[MACE-MPA-0 (machine-learned potential)] InGa5P5Sb [P3m1]: elastic stiffness c44 = 30.55 GPa, Poisson's ratio (Voigt–Reuss–Hill average) = 0.286, empirically predicted hardness HV = 5.025 GPa, longitudinal acoustic velocity (polycrystalline average) = 5.033 km/s, vt (polycrystal) = 2.754 km/s, θD from elastic constants = 319.9 K
[SevenNet-0 (machine-learned potential)] Rb3K3Cu2O2 [P-4m2]: elastic stiffness c44 = 9.79 GPa
[SevenNet-l3i5 (machine-learned potential)] lithium tantalum niobium oxide (Li2TaNbO6) [R-3]: elastic stiffness c44 = 95.83 GPa, Poisson's ratio (Voigt–Reuss–Hill average) = 0.244, longitudinal acoustic velocity (polycrystalline average) = 6.594 km/s, vt (polycrystal) = 3.838 km/s, θD from elastic constants = 569.4 K
[PET-OMat-S (machine-learned potential)] intermetallic Fe3Pb2 [R-3m]: elastic stiffness c44 = 35.81 GPa, Poisson's ratio (Voigt–Reuss–Hill average) = 0.312, longitudinal acoustic velocity (polycrystalline average) = 3.281 km/s, vt (polycrystal) = 1.716 km/s, θD from elastic constants = 218.7 K
[LDA] thallium gallium phosphide (TlGa2P3) [I-4m2], on the lattice of TlIn2P3 (remark: doubtful): elastic stiffness c44 = 41.66 GPa, Poisson's ratio (Voigt–Reuss–Hill average) = 0.120, longitudinal acoustic velocity (polycrystalline average) = 4.101 km/s, vt (polycrystal) = 2.695 km/s, θD from elastic constants = 298.6 K
[PET-OMat-S (machine-learned potential)] zinc oxide (ZnO) [R-3m], on the lattice of NiO: elastic stiffness c44 = 72.33 GPa, Poisson's ratio (Voigt–Reuss–Hill average) = 0.357, longitudinal acoustic velocity (polycrystalline average) = 6.705 km/s, vt (polycrystal) = 3.159 km/s, θD from elastic constants = 501.0 K [expt.: unstrained ZnO (P63mc): Poisson's ratio 0.34, longitudinal speed of sound 5.96 km/s (Voigt-Reuss-Hill average of measured elastic constants), transverse speed of sound 2945 m/s (single crystal, thickness shear mode); unstrained ZnO (wurtzite, P63mc): Debye temperature 416 K (extrapolated to 0 K)]
[PET-OMat-S (machine-learned potential)] cobalt tin nitride (CoSnN2) [P3m1]: elastic stiffness c44 = 13.28 GPa, Poisson's ratio (Voigt–Reuss–Hill average) = 0.375, longitudinal acoustic velocity (polycrystalline average) = 4.869 km/s, vt (polycrystal) = 2.174 km/s, θD from elastic constants = 309.9 K
[r²SCAN+rVV10] Al2PdAu [Fm-3m]: elastic stiffness c44 = 76.19 GPa, Poisson's ratio (Voigt–Reuss–Hill average) = 0.382
[PET-OMat-S (machine-learned potential)] La2Co2AlAs [P4mm]: elastic stiffness c44 = 13.36 GPa
[PET-OMat-S (machine-learned potential)] AsTeTh [P4/nmm]: elastic stiffness c44 = 40.73 GPa, Poisson's ratio (Voigt–Reuss–Hill average) = 0.279, longitudinal acoustic velocity (polycrystalline average) = 3.720 km/s, vt (polycrystal) = 2.060 km/s, θD from elastic constants = 226.1 K
[PET-MAD-S 1.6 (machine-learned potential)] Al3As2P [P3m1], on the lattice of Ga3PAs2: elastic stiffness c44 = 36.98 GPa, Poisson's ratio (Voigt–Reuss–Hill average) = 0.260, longitudinal acoustic velocity (polycrystalline average) = 6.274 km/s, vt (polycrystal) = 3.573 km/s, θD from elastic constants = 422.5 K
[MACE-MPA-0 (machine-learned potential)] scandium indium gallium oxide (ScInGa2O6) [R3]: elastic stiffness c44 = 69.90 GPa, Poisson's ratio (Voigt–Reuss–Hill average) = 0.319, longitudinal acoustic velocity (polycrystalline average) = 6.845 km/s, vt (polycrystal) = 3.531 km/s, θD from elastic constants = 525.1 K
[SevenNet-l3i5 (machine-learned potential)] AlNb2Mo3Co7 [R3m]: elastic stiffness c44 = 60.44 GPa, Poisson's ratio (Voigt–Reuss–Hill average) = 0.364, longitudinal acoustic velocity (polycrystalline average) = 6.213 km/s, vt (polycrystal) = 2.876 km/s, θD from elastic constants = 410.8 K
[PBEsol] intermetallic Au2AgSn [P-6m2]: elastic stiffness c44 = 28.26 GPa, Drude ħω_p (rms average over x, y and z) = 7.058 eV, bare in-plane plasma frequency ωp,ab = 7.317 eV, c-axis unscreened plasma energy = 6.509 eV, mean ρ0 × λ over crystal directions = 9.500 10⁻¹⁶ Ω m², in-plane ρλ product = 9.414 10⁻¹⁶ Ω m²
[MACE-MPA-0+D3(BJ) (machine-learned potential)] sodium lanthanum titanium oxide (NaLaTi2O6) [P4/mmm]: elastic stiffness c44 = 85.99 GPa, Poisson's ratio (Voigt–Reuss–Hill average) = 0.285, longitudinal acoustic velocity (polycrystalline average) = 8.088 km/s, vt (polycrystal) = 4.432 km/s, θD from elastic constants = 647.3 K
[MACE-MPA-0 (machine-learned potential)] ordered AlP0.2As0.8 [I-4]: elastic stiffness c44 = 50.82 GPa
[PET-MAD-S 1.6 (machine-learned potential)] FH2La [P4/mmm]: elastic stiffness c44 = 2.97 GPa
[PET-OMat-S (machine-learned potential)] intermetallic Pd4InBi [P-6m2]: elastic stiffness c44 = 7.75 GPa, Poisson's ratio (Voigt–Reuss–Hill average) = 0.426, longitudinal acoustic velocity (polycrystalline average) = 3.512 km/s, vt (polycrystal) = 1.261 km/s, θD from elastic constants = 162.6 K
[r²SCAN] rock-salt NTi [Fm-3m]: elastic stiffness c44 = 180.5 GPa, Poisson's ratio (Voigt–Reuss–Hill average) = 0.222, longitudinal acoustic velocity (polycrystalline average) = 10.23 km/s, vt (polycrystal) = 6.117 km/s, θD from elastic constants = 952.4 K [expt.: C44 163 GPa (cubic), Poisson's ratio 0.222 (ceramic, hot isostatically pressed at 180 MPa, about 99.3% dense, vibrating discs), longitudinal speed of sound 9.4 km/s (Brillouin scattering), transverse speed of sound 5.72 km/s (Brillouin scattering), Debye temperature 636 K (B1, calorimetric, computed per mole of metal atoms only, low-temperature specific heat)]
[SevenNet-0 (machine-learned potential)] chromium molybdenum nitride (CrMoN2) [R-3m] (remark: not the ground state): elastic stiffness c44 = 96.47 GPa, Poisson's ratio (Voigt–Reuss–Hill average) = 0.374, longitudinal acoustic velocity (polycrystalline average) = 5.910 km/s, vt (polycrystal) = 2.647 km/s, θD from elastic constants = 422.1 K
[SevenNet-0 (machine-learned potential)] barium titanium lead oxide (Ba2TiPbO6) [P4/mmm]: elastic stiffness c44 = 73.48 GPa
[PET-OMat-S (machine-learned potential)] hafnium zirconium niobium nitride (HfZrNbN3) [P-3m1]: elastic stiffness c44 = 170.9 GPa, Poisson's ratio (Voigt–Reuss–Hill average) = 0.295, longitudinal acoustic velocity (polycrystalline average) = 6.596 km/s, vt (polycrystal) = 3.558 km/s, θD from elastic constants = 522.3 K
[PET-OMat-S (machine-learned potential)] AlAs2Ga2Sb [P3m1]: elastic stiffness c44 = 29.51 GPa, Poisson's ratio (Voigt–Reuss–Hill average) = 0.246, empirically predicted hardness HV = 5.049 GPa, longitudinal acoustic velocity (polycrystalline average) = 4.595 km/s, vt (polycrystal) = 2.665 km/s, θD from elastic constants = 298.2 K
[MACE-MPA-0 (machine-learned potential)] Ba4PbHf5O15 [P4/mmm]: elastic stiffness c44 = 86.00 GPa, Poisson's ratio (Voigt–Reuss–Hill average) = 0.258, longitudinal acoustic velocity (polycrystalline average) = 5.827 km/s, vt (polycrystal) = 3.326 km/s, θD from elastic constants = 448.5 K